- LaLuO6Y2 (P3m1, No. 156), -0.5% biaxial strain in the (0001) plane: DFT-r2SCAN lattice constant a 3.691 Å, lattice constant c 11.85 Å, density 6.982 g/cm³, mean distance to the nearest neighbour 2.292 Å, shortest distance from O to its first shell of neighbours 2.203 Å, longest distance from O to its first shell of neighbours 3.193 Å
- MgRb2S4Si (I-42m, No. 121): DFT-HSE06 lattice constant a 8.041 Å, lattice constant c 6.411 Å, density 2.817 g/cm³, mean distance to the nearest neighbour 2.456 Å
- AgCsF5 (C2/m, No. 12): DFT-r2SCAN (remark: doubtful: two programs disagree under PBEsol) lattice constant a 11.02 Å
- Hg4MgSeTe4 (Imm2, No. 44): DFT-r2SCAN lattice constant a 4.585 Å, lattice constant b 4.595 Å, lattice constant c 31.98 Å, density 6.980 g/cm³, mean distance to the nearest neighbour 2.774 Å, shortest distance from Hg to its first shell of neighbours 2.735 Å
- NbCo3Al2 (P4/mmm), at 10 GPa: DFT-r2SCAN lattice constant a 2.742 Å, lattice constant c 9.263 Å, density 7.718 g/cm³, mean distance to the nearest neighbour 2.438 Å, shortest distance from Nb to its first shell of neighbours 2.642 Å, longest distance from Nb to its first shell of neighbours 2.742 Å
- Ge2LaMnPd (I-4m2, No. 119), -1% biaxial strain in the (110) plane: DFT-r2SCAN lattice constant a 4.281 Å, lattice constant c 10.56 Å, density 7.648 g/cm³, mean distance to the nearest neighbour 2.677 Å, shortest distance from Mn to its first shell of neighbours 2.547 Å, longest distance from Mn to its first shell of neighbours 2.547 Å
- Mo2Rh3RuSi2 (I4mm, No. 107): DFT-r2SCAN lattice constant a 3.946 Å, lattice constant c 13.85 Å, density 10.13 g/cm³, mean distance to the nearest neighbour 2.534 Å, shortest distance from Ru to its first shell of neighbours 2.449 Å, longest distance from Ru to its first shell of neighbours 2.449 Å
- half-Heusler lithium zinc nitride, -1% uniaxial strain along [111]: DFT-PBEsol lattice constant a 4.851 Å, density 5.022 g/cm³, mean distance to the nearest neighbour 2.083 Å, shortest distance from Zn to its first shell of neighbours 2.086 Å, longest distance from Zn to its first shell of neighbours 2.105 Å, mean transverse strain 0.253 %; vs experiment: unstrained LiZnN (antifluorite type, F-43m): density = 4.61 g/cm³; unstrained LiZnN (fluorite type, F-43m): a = 4.877 Å
- L21 Cu2InZr, at 6 GPa: DFT-PBEsol lattice constant a 6.260 Å, density 9.021 g/cm³, mean distance to the nearest neighbour 2.711 Å, shortest distance from Zr to its first shell of neighbours 2.711 Å, longest distance from Zr to its first shell of neighbours 2.711 Å, change in volume -4.028 %; vs experiment: Cu2InZr (Fm-3m) at ambient pressure: a = 6.37 Å (diffraction)
- CoTi2 (I4/mcm, No. 140): DFT-r2SCAN lattice constant a 5.841 Å, lattice constant c 5.178 Å, density 5.816 g/cm³, mean distance to the nearest neighbour 2.515 Å, mean distance from Ti to its 15 nearest neighbours 2.939 Å
- Al2BrClS2 (Cm, No. 8), +2.4% biaxial strain in the (010) plane: HSE06+D3 lattice constant a 14.47 Å, lattice constant b 3.663 Å, lattice constant c 6.898 Å, density 2.319 g/cm³, mean distance to the nearest neighbour 2.206 Å, shortest distance from Br to its first shell of neighbours 2.241 Å
- CaGeNi (P4/nmm, No. 129): DFT-r2SCAN lattice constant a 4.167 Å, lattice constant c 6.595 Å, density 4.971 g/cm³, mean distance to the nearest neighbour 2.594 Å; vs experiment: a = 4.193, c = 6.626 Å (X-ray diffraction)
- magnesium monosulfide (C2/m, No. 12): rVV10 lattice constant a 7.219 Å, lattice constant b 4.163 Å, lattice constant c 6.802 Å, density 1.962 g/cm³, mean distance to the nearest neighbour 2.437 Å, mean distance from S to its 4 nearest neighbours 2.477 Å; vs experiment: MgS (cubic, Fm-3m): density = 2.68 g/cm³ (theoretical density)
- Bi2S4Sr (R-3m, No. 166): r2SCAN+rVV10 lattice constant a 4.091 Å, lattice constant c 38.43 Å, density 5.670 g/cm³, mean distance to the nearest neighbour 2.828 Å
- CdAl4As4S (R3m), -1% biaxial strain in the (10-10) plane: DFT-PBEsol lattice constant a 4.037 Å, lattice constant c 48.98 Å, density 4.015 g/cm³, mean distance to the nearest neighbour 2.418 Å, shortest distance from Cd to its first shell of neighbours 2.539 Å, longest distance from Cd to its first shell of neighbours 2.553 Å
- AlInSe2Te (Cm, No. 8), -1.6% biaxial strain in the (001) plane: r2SCAN+D3(BJ) lattice constant a 6.810 Å, lattice constant b 3.797 Å, lattice constant c 9.834 Å, density 5.582 g/cm³, mean distance to the nearest neighbour 2.592 Å, shortest distance from Te to its first shell of neighbours 2.793 Å
- Mo3Se8W (P-6m2, No. 187), +1.5% uniaxial strain along [11-20]: r2SCAN+D3(BJ) lattice constant a 3.304 Å, lattice constant c 25.99 Å, density 7.389 g/cm³, mean distance to the nearest neighbour 2.521 Å, shortest distance from Mo to its first shell of neighbours 2.520 Å, longest distance from Mo to its first shell of neighbours 2.533 Å
- CsI3K2 (P-3m1, No. 164): DFT-HSE06 lattice constant a 5.195 Å, lattice constant c 12.82 Å, density 3.279 g/cm³, mean distance to the nearest neighbour 3.644 Å
- HfV2Rh9 (P-3m1): DFT-r2SCAN lattice constant a 5.409 Å, lattice constant c 6.615 Å, density 11.95 g/cm³, mean distance to the nearest neighbour 2.659 Å, shortest distance from V to its first shell of neighbours 2.662 Å, longest distance from V to its first shell of neighbours 2.706 Å
- Pt2Mo-type VNi2 (Immm): DFT-PBEsol lattice constant a 2.494 Å, lattice constant b 3.523 Å, lattice constant c 7.505 Å, density 8.479 g/cm³, mean distance to the nearest neighbour 2.488 Å; vs experiment: a = 2.559, b = 3.549, c = 7.641 Å (diffraction, on the paper's own axes)
- AuGeSc (F-43m, No. 216), +1.6% uniaxial strain along [111]: DFT-r2SCAN lattice constant a 6.255 Å, density 8.539 g/cm³, mean distance to the nearest neighbour 2.700 Å, shortest distance from Sc to its first shell of neighbours 2.705 Å, longest distance from Sc to its first shell of neighbours 2.719 Å, mean transverse strain -0.409 %
- Sn2PtSe6 (P-31m), +1.5% biaxial strain in the (0001) plane: r2SCAN+rVV10 lattice constant a 6.637 Å, lattice constant c 6.019 Å, density 6.554 g/cm³, mean distance to the nearest neighbour 2.570 Å, shortest distance from Pt to its first shell of neighbours 2.525 Å, longest distance from Pt to its first shell of neighbours 2.525 Å
- zinc tantalate (Imm2, No. 44): DFT-HSE06 lattice constant a 5.616 Å, lattice constant b 7.486 Å, lattice constant c 5.162 Å, density 8.008 g/cm³, mean distance to the nearest neighbour 1.937 Å
- CeFeGe3 (I4mm, No. 107), -2% uniaxial strain along [001]: DFT-r2SCAN lattice constant a 4.285 Å, lattice constant c 9.691 Å, density 7.724 g/cm³, mean distance to the nearest neighbour 2.432 Å, shortest distance from Ge to its first shell of neighbours 2.227 Å, longest distance from Ge to its first shell of neighbours 2.313 Å; vs experiment: unstrained CeFeGe3 (I4mm): a = 4.337 Å (single crystal, 300 K, single-crystal X-ray diffraction)